Simulation summary

When LaCuO₃ (space group #14) is calculated with r2SCAN+D4, the average volume per atom is 14.8 Å³/atom. In the lab, LaCuO3 (P4/mmm) shows a volume of 11.59 Å³/atom (diffraction).

We ran r2SCAN on Sc₃Ti₃Zn₇ (space group #160) and found that its theoretical band gap is 0.00 eV.

When neutral interstitial iron (Feᵢ) in Fr₂NaFeCl₆ (space group #225) (30-atom supercell, referenced to the pure elements) is calculated with HSE06 (remark: doubtful: it includes the strain energy of another functional's geometry), the formation energy is -0.20 eV.

When YRhNiB2C (space group I-4m2) is calculated with MACE-MPA-0 (machine-learned potential), the lowest zone-center optical phonon frequency (negative if imaginary) is 105.8 1/cm.

When ordered In₀.₄Al₀.₆P₀.₈Sb₀.₂ (space group #8) is calculated with HSE06, the theoretical Eg^dir is 2.053 eV.

When ScHf4Rh5 (space group P4/mmm) is calculated with r2SCAN, the a-axis length is 3.264 Å, the c-axis length is 16.10 Å, the mass density is 12.33 g/cm^3, the nearest-neighbor distance averaged over all atoms is 2.803 Å and the shortest interatomic distance d_min is 2.780 Å.

We ran r2SCAN on beryllium at the cobalt position (Be_Co) in L12-ordered CoPt₃ (sublattice concentration 1/8) and found that its average DOS within approximately ±0.4 eV of the Fermi level is 0.789 states/eV per atom, its near-EF spin polarization is -16.49 % and its maximum site-projected spin moment is 2.277 μ_B.

We ran r2SCAN+rVV10 on manganese at the iron position (Mn_Fe) in FeNi₅P (space group #123) (sublattice concentration 1/4) (remark: doubtful: it includes the strain energy of another functional's geometry) and found that its ΔE_sub is -0.49 eV.

We ran r2SCAN on a sheet of Bi2Te3 and found that its electron affinity χ is 4.15 eV.

When scandium at the titanium position (Sc_Ti) in MgLu₂TiO₆ (space group #14) (sublattice concentration 1/4) is calculated with PBEsol (remark: doubtful), the net μ_spin per cell is 0.491 μ_B and the maximum site-projected spin moment is 0.040 μ_B.

When copper at the cobalt position (Cu_Co) (next to 4 Al and 4 Co) in Co₃Al (space group #225) (sublattice concentration 1/24) is calculated with r2SCAN, the average DOS within approximately ±0.4 eV of the Fermi level is 0.791 states/eV per atom, the near-EF spin polarization is -61.23 %, the net μ_spin per cell is 37.37 μ_B and the maximum site-projected spin moment is 2.056 μ_B.

We ran PBEsol on the (110) surface of Zr6N5 (space group C2/m) (9.3 Å film) and found that its average DOS within approximately ±0.2 eV of the Fermi level is 0.482 states/eV per atom.

When a neutral titanium-on-tantalum antisite (Ti_Ta) in Ba₃Ta₂TiO₉ (space group #164) (45-atom host supercell) is calculated with HSE06, the average DOS within approximately ±0.4 eV of the Fermi level is 0.214 states/eV per atom.

We ran HSE06 on phosphorus at the carbon position (P_C) (next to 1 Nb and 3 Ta) in Ta₂NbSiC₄ (space group #156) (sublattice concentration 1/16) (remark: doubtful: it includes the strain energy of another functional's geometry) and found that its ΔE_sub is 0.69 eV.

When Li2BaCd2SiGe (space group C2/m) is calculated with r2SCAN (remark: doubtful: it includes the strain energy of another functional's geometry), the formation energy from the elements is -0.40 eV/atom.

We ran HISS on a (11-20) film of FrCrSe2 (about 8 Å thick (on the ordered crystal's own axes)) and found that its net magnetization is 0.75 μ_B/atom.